Crystal & Space group & System & Method & Remark & Result & experiment \\
\hline
ordered Sn$_{0.875}$Si$_{0.125}$C & P3m1 & - & rSCAN & doubtful & electronic density of states near the Fermi level (within about 0.4 eV) 0.178 states/eV per atom & - \\
HfTiV2O8 & Cmm2 & - & DFT-PBEsol & - & electronic density of states near the Fermi level (within about 0.4 eV) 0.369 states/eV per atom; spin polarization P close to the Fermi level 89.68 %; highest spin moment of any atom 1.009 μ_B & - \\
Fe$_{2}$PtNi$_{9}$ intermetallic & P4/mmm & (001) in-plane biaxial strain of +2% & vdW-DF-C09 & - & electronic density of states near the Fermi level (within about 0.4 eV) 1.073 states/eV per atom; spin polarization P close to the Fermi level -49.98 %; highest spin moment of any atom 2.745 μ_B & - \\
titanium tungsten molybdenum sulfide TiW$_{2}$MoS$_{8}$ & P3m1 & -3% uniaxial deformation along [11$\bar{2}$0] & PBE+D3(BJ) & doubtful: the average over energy may be far from the value at the Fermi level itself, and can even change the other way & electronic density of states near the Fermi level (within about 0.4 eV) 0.139 states/eV per atom & - \\
Hf5Ge3 & P63/mcm & - & AM05 & - & electronic density of states near the Fermi level (within about 0.4 eV) 0.493 states/eV per atom & - \\
HfTaC2 & Cm & - & DFT (LDA) & - & electronic density of states near the Fermi level (within about 0.4 eV) 0.262 states/eV per atom & - \\
Sn$_{3}$CGe$_{2}$ & Cm & - & DFT-PBE & - & electronic density of states near the Fermi level (within about 0.4 eV) 0.153 states/eV per atom & - \\
tungsten hafnium oxide WHfO$_{4}$ & P$\bar{4}$2$_{1}$m & - & DFT-PBEsol & - & electronic density of states near the Fermi level (within about 0.4 eV) 0.367 states/eV per atom & - \\
NbSi3C4 & P3m1 & - & DFT (LDA) & doubtful: the average over energy may be far from the value at the Fermi level itself, and can even change the other way & electronic density of states near the Fermi level (within about 0.4 eV) 0.197 states/eV per atom & - \\
titanium vanadium oxide TiVO$_{4}$ & P2$_{1}$/c & (001) in-plane biaxial strain of -1.5% & TPSS & - & electronic density of states near the Fermi level (within about 0.4 eV) 0.333 states/eV per atom; spin polarization P close to the Fermi level 97.13 %; highest spin moment of any atom 0.957 μ_B & - \\
nickel sulfide NiS & Cmc2$_{1}$ & lattice fixed to that of MnS & DFT (LDA) & - & electronic density of states near the Fermi level (within about 0.4 eV) 1.227 states/eV per atom; highest spin moment of any atom 0.000 μ_B & unstrained NiS (phase not stated): ordered moment 1.7 μB (for Ni, antiferromagnetic phase, absolute moment) \\
zirconium tantalum carbide ZrTa$_{2}$C$_{3}$ & C2/m & ordering with C2/m symmetry, 50% of pairs unlike & DFT-PBE & - & electronic density of states near the Fermi level (within about 0.4 eV) 0.292 states/eV per atom & - \\
titanium niobium vanadium nitride Ti$_{2}$Nb$_{3}$VN$_{6}$ & P3m1 & (0001) in-plane biaxial strain of +1% & DFT-PBEsol & - & electronic density of states near the Fermi level (within about 0.4 eV) 0.515 states/eV per atom; ΔE vs. the undeformed cell 2.632 meV/atom; average of the two in-plane principal stresses (tension taken as positive) 4.483 GPa & - \\
Ru$_{4}$NbTaSc$_{2}$Si$_{4}$ & Pm & under +1.12% shear between [001] and [100] & DFT-PBEsol & - & electronic density of states near the Fermi level (within about 0.4 eV) 0.576 states/eV per atom & - \\
ordered W$_{0.25}$Mo$_{0.75}$Te$_{2}$ & Pm & (001) in-plane biaxial strain of +3% & DFT (LDA) & - & electronic density of states near the Fermi level (within about 0.4 eV) 0.390 states/eV per atom & - \\
Al$_{2}$In$_{4}$N$_{3}$As$_{3}$ & Cm & lattice fixed to that of In$_{4}$Al$_{2}$N$_{3}$P$_{3}$ & DFT (LDA) & - & electronic density of states near the Fermi level (within about 0.4 eV) 0.158 states/eV per atom & - \\
CoNi4Si10 & C2/m & +1% biaxial strain in the (001) plane, other dimensions held & DFT-PBE & - & electronic density of states near the Fermi level (within about 0.4 eV) 0.241 states/eV per atom; ΔE vs. the undeformed cell 2.733 meV/atom; average of the two in-plane principal stresses (tension taken as positive) 3.231 GPa & - \\
Fe$_{2}$Pt$_{3}$ intermetallic & R$\bar{3}$m & FM & rev-vdW-DF2 & - & electronic density of states near the Fermi level (within about 0.4 eV) 1.079 states/eV per atom; spin polarization P close to the Fermi level -24.21 %; highest spin moment of any atom 2.792 μ_B & - \\
hafnium tantalum tungsten carbide HfTa$_{4}$W$_{2}$C$_{7}$ & R3m & (0001) in-plane biaxial strain of +1.5% & DFT-PBEsol & - & electronic density of states near the Fermi level (within about 0.4 eV) 0.345 states/eV per atom; ΔE vs. the undeformed cell 8.674 meV/atom; average of the two in-plane principal stresses (tension taken as positive) 8.629 GPa & - \\
Ru3Ni5Ge2Si2 & P3m1 & +0.8% biaxial strain in the (0001) plane & DFT-PBEsol & - & electronic density of states near the Fermi level (within about 0.4 eV) 0.633 states/eV per atom; ΔE vs. the undeformed cell 1.978 meV/atom; average of the two in-plane principal stresses (tension taken as positive) 3.348 GPa & - \\
NaFe4Sb12 & Im-3 & +1.5% biaxial strain in the (001) plane & DFT-PBE & - & electronic density of states near the Fermi level (within about 0.4 eV) 0.642 states/eV per atom; spin polarization P close to the Fermi level -68.71 %; highest spin moment of any atom 0.863 μ_B; ΔE vs. the undeformed cell 5.757 meV/atom; average of the two in-plane principal stresses (tension taken as positive) 2.636 GPa & unstrained NaFe4Sb12 (filled skutterudite, Im-3): ordered moment 0.6 μB (powder, for Fe, 2 K, neutron diffraction) \\
vanadium molybdenum cobalt silicide VMoCo$_{2}$Si$_{2}$ & Pmn2$_{1}$ & +1.5% biaxial (001) strain at constant perpendicular cell length & DFT-PBEsol & - & electronic density of states near the Fermi level (within about 0.4 eV) 0.774 states/eV per atom; average of the two in-plane principal stresses (tension taken as positive) 7.815 GPa & - \\
Co & Fm$\bar{3}$m & - & DFT-PBE & doubtful & electronic density of states near the Fermi level (within about 0.4 eV) 2.296 states/eV per atom; max. Γ phonon freq. (computed cell) 281.7 cm^-1 & - \\
titanium tantalum vanadium carbide Ti$_{4}$Ta$_{3}$VC$_{8}$ & C2/m & +2.4% uniaxial deformation along [001] & DFT-PBE & doubtful: the average over energy may be far from the value at the Fermi level itself, and can even change the other way & electronic density of states near the Fermi level (within about 0.4 eV) 0.356 states/eV per atom & - \\
Mo & I4/mmm & - & RPBE & - & electronic density of states near the Fermi level (within about 0.4 eV) 0.952 states/eV per atom & - \\
molybdenum manganese oxide MoMn$_{3}$O$_{8}$ & P2/m & (001) in-plane biaxial strain of +1% & DFT-PBE & doubtful & electronic density of states near the Fermi level (within about 0.4 eV) 0.368 states/eV per atom; spin polarization P close to the Fermi level -1.64 % & - \\
Ga$_{6}$SbBi$_{5}$ & Pmm2 & +1.6% uniaxial deformation along [100] & DFT-r2SCAN & - & electronic density of states near the Fermi level (within about 0.4 eV) 0.076 states/eV per atom; ΔE vs. the undeformed cell 1.355 meV/atom; uniaxial stress (+ tensile, − compressive) 0.953 GPa & - \\
NbW2Mo & P2/m & - & DFT-PBE & - & electronic density of states near the Fermi level (within about 0.4 eV) 0.446 states/eV per atom & - \\
CuMnO2 & P4/mmm & - & PW91 & - & electronic density of states near the Fermi level (within about 0.4 eV) 0.346 states/eV per atom; highest spin moment of any atom 3.968 μ_B & CuMnO2 (triclinic low-temperature crednerite (C-1 setting), P-1): ordered moment 3.03 μB (for Mn, 4 K, neutron powder diffraction) \\
Mg$_{3}$Ru$_{2}$ intermetallic & P4$_{1}$32 & - & MS2 & - & electronic density of states near the Fermi level (within about 0.4 eV) 0.460 states/eV per atom & - \\
TaSiC$_{2}$ & P3m1 & - & RPBE & - & electronic density of states near the Fermi level (within about 0.4 eV) 0.309 states/eV per atom & - \\
TiZrSe$_{2}$S$_{2}$ & P3m1 & +1% biaxial (0001) strain at constant perpendicular cell length & PBE+D3(BJ) & - & electronic density of states near the Fermi level (within about 0.4 eV) 0.235 states/eV per atom; ΔE vs. the undeformed cell 1.700 meV/atom; average of the two in-plane principal stresses (tension taken as positive) 1.347 GPa & - \\